C2H8AsNO6 (P21/c): theory against experiment

Volume
- calculated, r²SCAN+rVV10: 8.77 Å³/atom
- lab: 9.17 Å³/atom (293 K, diffraction)